Compound, Symmetry, System, Functional, Volume [Å³ per atom], expt.
Sc2In2Al3Sb7, Cm, -, GGA-PBEsol, 25.0, -
Fe2PtPd2Ni2, C2/m, -, EAM (force field), 12.7, -
BaCdBiF, P4/nmm, -, B3PW91, 27.4, -
Fe3Ni, P2/m, under uniaxial strain of -1% in the [100] direction, SevenNet-l3i5 (machine-learned potential), 11.5, -
MoReS3Se, P3m1, at 2 gigapascals, rev-vdW-DF2, 17.8, -
PdCu8, I4/mmm, -, PET-OMAD-S (machine-learned potential), 11.7, -
ZrB2C, R-3m, -, r2SCAN meta-GGA, 10.1, -
Sc2B3N5, I-4m2, -, GGA-PBEsol, 8.6, -
Nb2WS4Te2, P3m1, -, rev-vdW-DF2, 21.7, -
AgPd4Sn, F-43m, -, rMS-RPBEl, 17.1, -
In2Al2NP3, Pmm2, -, MS1, 20.1, -
MgNi2Sb, Fm-3m, -, DFT-LDA, 13.9, volume 13.84 Å³/atom (diffraction)
ZnSnSSe, P63mc, -, r²SCAN+rVV10, 26.1, -
CuAl2SbSe2, I-4m2, -, PET-MAD-S 1.6 (machine-learned potential), 24.1, -
MnNi2, P21/m, under uniaxial strain of +3% in the [100] direction, MEAM (force field), 11.6, -
Si5GeC4, Imm2, -1% uniaxial strain along [100], PET-MAD-S 1.6 (machine-learned potential), 11.8, -
Hf5Cd4Al, P4/mmm, -, r2SCAN meta-GGA, 20.3, -
RhAgNiAl5, P3m1, -, GGA-PBEsol, 15.1, -
BeHg4S5, R3m, -, r2SCAN meta-GGA, 23.6, -
Mg2NiCd, Fm-3m, -, HSE12s, 17.2, -
ZnLi7, Fm-3m, -, SevenNet-0 (machine-learned potential), 18.1, -
PbGeAs2, P-4m2, -, r2SCAN meta-GGA, 29.3, -
Cr2TiTaN4, Cm, -, r2SCAN meta-GGA, 9.6, -
ramsdellite TiO2, Pnma, +1.2% uniaxial strain along [001], PET-OMat-S (machine-learned potential), 11.8, unstrained TiO2 (Pnma): volume 11.43 Å³/atom (diffraction)